First-principles data

Within PET-OMat-S (machine-learned potential), IrNiGe2 (Pmn2_1) (biaxially strained by +1% in the (001) plane) is found to have an E_strained − E_unstrained of 2.150 meV/atom and a mean in-plane stress σ∥ (positive = tensile) of 2.254 GPa.
A 2D sheet of Sb2SSeI2 (-3% in-plane biaxial strain) was studied in PBE+D3(BJ), where its calculated minimum vertical band gap equals 1.804 eV.
Within PBE+D3(BJ), AlB3N2P2 (Cm) is found to have an atomic volume of 11.9 Å³/atom.
Within r2SCAN, Al5InSb6 (P31m) (remark: doubtful) is found to have a CBM effective mass of 0.31 mₑ.
Within GFN1-xTB (tight binding), ZrTi3O8 (Immm) (biaxially strained by +2% in the (001) plane) is found to have a calculated minimum vertical band gap of 1.614 eV.
GeSb2Se2Te2 (R-3m) was studied in SevenNet-l3i5 (machine-learned potential) (remark: without LO-TO splitting), where its maximum zone-center phonon frequency (no LO-TO splitting) equals 178 cm^-1.
Within PBEsol, a sheet of Hf2S3Se is found to have a mean 2D Young's modulus of 77.18 N/m.
In experiments on Si3N4 (P63/m), the formation enthalpy is -828 kJ/mol (powder, 298.15 K, fluorine combustion calorimetry). beta-Si3N4 (P6_3/m) (initial structure: P63) was studied in PBEsol, where its formation energy per atom equals -1.22 eV/atom.
WHf2ZrS5Se3 (Pm) was studied in r2SCAN+D3(BJ), where its density ρ equals 6.431 g/cm3, its mean nearest-neighbour distance equals 2.527 Å, its a-axis lattice constant equals 6.074 Å, its lattice parameter b equals 3.474 Å, its lattice constant c equals 12.60 Å and its conventional-cell β equals 91.02 degrees.
In the lab, unstrained TaVO5 (Pnma) shows a volume of 16.19 Å³/atom (diffraction). TaVO5 (P2_1/m) (uniaxial strain ε = +1% along [100]) was studied in PBEsol, where its atomic volume equals 12.9 Å³/atom.
CaCdMo2O8 (I-4) was studied in SevenNet-l3i5 (machine-learned potential), where its second-order elastic constant C44 equals 16.72 GPa, its Poisson's ratio (Hill) equals 0.371, its longitudinal wave velocity of the polycrystalline aggregate equals 4.745 km/s, its transverse acoustic velocity vT in polycrystalline form equals 2.147 km/s and its Debye temperature (elastic) equals 303.9 K.
Within PBEsol, Cs2NaCoF6 (R-3m) (+1% biaxial strain in (0001), no Poisson relaxation) is found to have a net magnetic moment μ of 0.40 μB per atom.
Within PBE, MnFe3Pd2Pt2 (P4mm) is found to have a calculated Eg of 0.00 eV.
Within PBEsol, Zr3Si3N8 (P-6) is found to have an a-axis lattice constant of 8.330 Å, a lattice constant c of 3.146 Å, a density ρ of 4.128 g/cm3 and a mean nearest-neighbour distance of 1.832 Å.
Within PET-OMAD-S (machine-learned potential), HfZrSnO6 (P3m1) (under an applied pressure of 10 GPa) is found to have an atomic volume of 10.4 Å³/atom.
HfZrTi2O8 (C222) (uniaxial strain ε = -0.8% along [001]) was studied in PBE (remark: doubtful), where its CBM effective mass equals 0.75 mₑ.